Computed values

TPSS gives CdSnSbCl in Amm2 a density of states within about 0.2 eV of the Fermi level of 0.285 states/eV per atom and a mean Fermi velocity of 7.650 10⁵ m/s.
optB86b-vdW gives HfTiC in R3m, No. 160 (+1% biaxial strain in the (10-10) plane) a density of states within about 0.2 eV of the Fermi level of 0.607 states/eV per atom and a mean Fermi velocity of 3.131 10⁵ m/s.
When Ni (fcc, Fm-3m) is measured, the ordered moment is 0.6 μB (for Ni, 0 K, neutron diffraction). LDA gives bcc nickel a density of states within about 0.2 eV of the Fermi level of 1.798 states/eV per atom, a mean Fermi velocity of 2.585 10⁵ m/s, a spin polarisation near the Fermi level of -50.70 % and a largest spin moment on one atom of 0.513 μB.
LDA gives Cr4ZnSiC2 in P-6m2, No. 187 a density of states within about 0.2 eV of the Fermi level of 0.689 states/eV per atom.
PBEsol gives TiTaC2 in R-3m, No. 166 (on the lattice of ZrTaC2) a density of states within about 0.2 eV of the Fermi level of 0.341 states/eV per atom.
LDA gives Fe5Co4Pd in P4/mmm, No. 123 a density of states within about 0.2 eV of the Fermi level of 0.839 states/eV per atom, a spin polarisation near the Fermi level of -60.61 % and a largest spin moment on one atom of 2.693 μB.
r²SCAN predicts that MoGeC2 in P3m1, No. 156 has a density of states within about 0.2 eV of the Fermi level of 0.420 states/eV per atom.
SCAN gives ZrTa3N4 in R-3m, No. 166 (at 2 GPa) a density of states within about 0.2 eV of the Fermi level of 0.397 states/eV per atom.
PBEsol gives rock-salt zirconium(III) nitride (+2% uniaxial strain along [110], other dimensions held) a density of states within about 0.2 eV of the Fermi level of 0.331 states/eV per atom, a mean Fermi velocity of 10.11 10⁵ m/s, an energy relative to the unstrained cell of 5.879 meV/atom and a uniaxial stress, positive in tension of 8.653 GPa.
Experimentally, Co (Fm-3m) has a Young's modulus of 199.7 GPa (β (fcc), 298 K) and a C11 of 225 GPa (298 K). Experimentally, Co (ε, hexagonal, P63/mmc) has a shear modulus of 76 GPa. PBEsol predicts that fcc cobalt metal has a density of states within about 0.2 eV of the Fermi level of 1.144 states/eV per atom, a mean Fermi velocity of 3.726 10⁵ m/s, a spin polarisation near the Fermi level of -73.57 %, a shear modulus (Hill average) of 118.6 GPa, a Young's modulus (Hill average) of 307.2 GPa and an elastic constant C11 of 343.5 GPa.
PW91 gives 4H-gold in P63/mmc, No. 194 (remark: doubtful: the k-mesh, or the interpolation on it, may be too coarse) a density of states within about 0.2 eV of the Fermi level of 0.293 states/eV per atom.
r²SCAN predicts that Sr2CrMoO6 in Fm-3m has a density of states within about 0.2 eV of the Fermi level of 0.225 states/eV per atom and a spin polarisation near the Fermi level of -100 %.
PBEsol predicts that Re3Fe3Pt2 in Amm2 (-1.5% uniaxial strain along [001]) has a density of states within about 0.2 eV of the Fermi level of 0.788 states/eV per atom, a spin polarisation near the Fermi level of 45.49 %, a largest spin moment on one atom of 1.766 μB, an energy relative to the unstrained cell of 3.796 meV/atom and a uniaxial stress, positive in tension of -6.184 GPa.
LDA predicts that fluorite-type nickel disilicide has a density of states within about 0.2 eV of the Fermi level of 0.293 states/eV per atom and a mean Fermi velocity of 6.701 10⁵ m/s.
PBEsol gives TaVMoSi6 in P2 (+1.2% biaxial strain in the (001) plane) a density of states within about 0.2 eV of the Fermi level of 0.431 states/eV per atom.
Experimentally, unstrained MnNi3 (Cu3Au type, ordered, Pm-3m) has an ordered moment of 3.18 μB (for Mn, 298 K, neutron diffraction). PBE predicts that Cu3Au-type MnNi3 (-2% uniaxial strain along [111]) has a density of states within about 0.2 eV of the Fermi level of 1.021 states/eV per atom, a spin polarisation near the Fermi level of 2.57 %, a largest spin moment on one atom of 3.210 μB, an energy relative to the unstrained cell of 4.628 meV/atom and a uniaxial stress, positive in tension of -6.572 GPa.